Computed values

ordered Zn0.25Cd0.75O in P-43m by HSE06 hybrid DFT (remark: doubtful: it includes the strain energy of another functional's geometry) → ZnO–CdO mixing energy (F-43m endmembers as reference) 15.57 meV per atom
intermetallic AgCu5 in P-62m by DFT-LDA → ΔH_f 0.08 eV per atom
Zn4SeS2Te in Cm by HSE06 hybrid DFT → computed E_g 1.69 eV
NaGaSiO4 in I-4 by MS0 → ΔH_f -2.43 eV per atom
copper niobium oxide CuNbO3 in C2/m, biaxial ε_∥ = +1%, (001) plane by r2SCAN meta-GGA → strain energy per atom 0.860 meV per atom, ⟨σ_∥⟩ (tension positive) 0.993 GPa
Cs2FeGeTe4 in I-42m by DFT-LDA → frequency of the highest optical mode at Γ in the computed cell 252.2 cm^-1, largest single-site spin moment (m_max) 3.393 μB
TiPt2Ni in P4/mmm by r2SCAN meta-GGA → mass per unit volume 14.83 g/cm³, average nearest-neighbour interatomic distance 2.685 Å, lattice constant a 3.861 Å, c-axis length 3.732 Å, Ti-site bond length averaged over the 12 nearest neighbours 2.700 Å
Hg2Tl4ClF3 in C222 by GGA-PBEsol → harmonic mean of the directional hole effective masses 1.856 m₀, frequency of the highest optical mode at Γ in the computed cell 235.2 cm^-1
LiH4WNS4 in I-4 by r2SCAN+D3(BJ) → harmonic mean of the directional hole effective masses 1.510 m₀
Cd4S2SeTe in Amm2 by Stillinger-Weber (force field) → bulk modulus 54 GPa
intermetallic HfPtCuIn in F-43m by WC → V/N 16.8 Å3/atom
Ga3PO7 in R3m by GGA-PBEsol → V/N 11.1 Å3/atom; vs experiment: volume = 11.06 Å³/atom (293 K, diffraction)
GaAlBP3 in Imm2 by r2SCAN meta-GGA → frequency of the lowest Γ-point optical mode (negative values denote imaginary frequencies) 118.0 cm^-1
Fr4K2IBr5 in Cm by GGA-PBEsol → average electronic part of the relative permittivity 2.798, direction-averaged n(0) 1.673
NaKSeS in P3m1 by r2SCAN meta-GGA → average electron effective mass 0.29 m₀
Pb5Si2C in P3m1 by HSE06 hybrid DFT → V/N 27.6 Å3/atom